Simulation summary

At the DFT (r2SCAN) level, Mo2V3Co in R-3m shows a calculated density of 8.290 g/cm3, a mean nearest-neighbour distance of 2.551 Å, an a-axis lattice constant of 4.818 Å, a cell length c of 12.07 Å and an average distance from V to its 6 nearest neighbors of 2.421 Å. At the rev-vdW-DF2 level, CuAuO2 in P21/m shows a ΔEf of -0.3 eV/atom. According to PET-OMAD-S (machine-learned potential), neutral Vac_{C} (site 1 of 4) in Hf₂Ti₆C₅ in Cm, #8 (vs. pure elements, 26 atoms/cell) has a ΔEf of 2.8 eV. At the DFT (PBEsol) level, TaVWSi₆ in Fmm2, #42 (remark: without LO-TO splitting) shows a maximum zone-center phonon frequency (no LO-TO splitting) of 417 cm-1. According to HSE06+D3(BJ), Se substituting for S (next to 1 Mo and 2 Re) in NbMo2ReS8 in Pmm2 (1 in 16) (remark: doubtful: the cells may differ in a second way, such as a distortion that only some of them made, so their differences needn't come from the stated change) has an average DOS within approximately ±0.4 eV of the Fermi level of 0.228 states/eV per atom. At the HSE06@PBE level, the (112̄0) face of HgZn₂Te₃ in P3m1, #156 (6.6 Å thick film) shows an IP of 5.6 eV. According to PET-OMAD-S (machine-learned potential), PbSn₃Te₂Se₂ in Cmmm, #65 has a bulk elastic modulus of 45 GPa. According to DFT (r2SCAN), the (001) face of Ti₃Rh in Cmcm, #63 (13.1 Å thick film) has a work function φ of 4.2 eV. According to DFT (r2SCAN), Mg substituting for Au in FrAu3Se2 in P-3m1 (1 in 18) (remark: doubtful: the k-mesh, or the interpolation on it, may be too coarse) has a cell length c of 5.482 Å, an average of the 2 shortest interatomic distances from the doping site of 2.531 Å and a relative change in volume per atom of -0.357 %. At the rSCAN level, CsNaPo in P4/nmm, #129 shows a hole effective mass (harmonic mean over directions) of 0.828 m0. According to HISS, the (001) face of Ta₂W in Cmcm, #63 (9.2 Å thick film) has a computed band gap Eg of 0.0 eV. At the optB86b-vdW level, the (112̄0) face of HgSnBi₂ in R3̄m, #166 (6.6 Å thick film) shows a work function φ of 4.1 eV. According to HISS, the (110) face of Cd₂SSe in I4̄2d, #122 (8.4 Å thick film) has an IP of 6.8 eV. According to DFT (PBEsol), Ti2MnIr2CuGa2 in P-4m2 has an average DOS within approximately ±0.4 eV of the Fermi level of 0.389 states/eV per atom. At the DFT (r2SCAN) level, the (100) face of LaAuAgGe₂ in I4̄m2, #119 (4.4 Å thick film) shows a surface energy per unit area of 1.1 J/m2. According to DFT (r2SCAN), TiB in Cmcm, #63 has an average DOS within approximately ±0.4 eV of the Fermi level of 0.518 states/eV per atom. According to SCAN+rVV10, Be substituting for Bi in Bi2O2Te in I4/mmm (1 in 10) (remark: doubtful: it includes the strain energy of another functional's geometry) has an energy of substitution of -1.4 eV. According to r2SCAN+D4, a sheet of BiSbSe2Te in R3m (2 layers) has an IP of 5.6 eV. According to r2SCAN+SOC, K₃Na₃Bi₂ in P3m1, #156 has a computed band gap Eg of 0.0 eV. When bulk Li3TaO4 (alloy, Fm-3m) is measured, the band gap is 4.65 eV. At the DFT (r2SCAN) level, the (010) face of Li₃TaO₄ in C2/m, #12 (4.6 Å thick film) shows a computed band gap Eg of 1.3 eV. According to PET-MAD-S 1.6 (machine-learned potential), NbCu₂ in P6/mmm, #191 (remark: without LO-TO splitting) has a maximum zone-center phonon frequency (no LO-TO splitting) of 252 cm-1. According to DFT (r2SCAN), In₂GaP₃ in Pmn2₁, #31 has an a-axis lattice constant of 4.063 Å, a unit-cell edge length b of 12.26 Å and a cell length c of 5.737 Å. According to hybrid DFT (HSE06), the (110) face of Hf₂PdCu in P4/mmm, #123 (6.9 Å thick film) has a work function φ of 4.0 eV. According to DFT (r2SCAN), Sn₂PbCdS₄ in P4/mmm, #123 has a calculated density of 5.920 g/cm3, a mean nearest-neighbour distance of 2.885 Å, an a-axis lattice constant of 5.771 Å, a cell length c of 5.770 Å, an average distance from Sn to its 6 nearest neighbors of 2.886 Å and an average distance from Pb to its 6 nearest neighbors of 2.886 Å. At the DFT (PBEsol) level, Mg₆ZnO₇ in I4/mmm, #139 shows a mean high-frequency relative permittivity of 3.445 and an orientationally averaged refractive index in the long-wavelength limit of 1.856. At the r2SCAN+D3(BJ)-ATM level, the (100) face of SrCuO₂ in Cmcm, #63 (5.4 Å thick film) shows an average DOS within approximately ±0.2 eV of the Fermi level of 0.332 states/eV per atom. At the HSE12 level, P_{Te} in Ag₃GaTe₄ in I4̄2m, #121 (1-in-16 replacement) shows an average DOS within approximately ±0.4 eV of the Fermi level of 0.494 states/eV per atom. At the DFT (r2SCAN) level, WS3 in Pm-3m shows a bulk elastic modulus of 102 GPa. At the DFT (r2SCAN) level, dittmarite-type KH₂MnPO₅ (remark: not the ground state) shows a net spin moment of 0.5 Bohr magnetons per atom. According to DFT (PBEsol), neutral Cs_{K} in Cs₂KRhCl₆ in Fm3̄m, #225 (vs. pure elements, 40 atoms/cell) has a ΔEf of 0.5 eV. According to DFT (PBEsol), the (001) face of TiTa₂Nb₆ in C2/m, #12 (10.0 Å thick film) has an average DOS within approximately ±0.2 eV of the Fermi level of 1.458 states/eV per atom. According to PBEsol+D3(BJ), RbLiSnCl₆ in P312, #149 (remark: doubtful) has a hole effective mass (harmonic mean over directions) of 7.630 m0.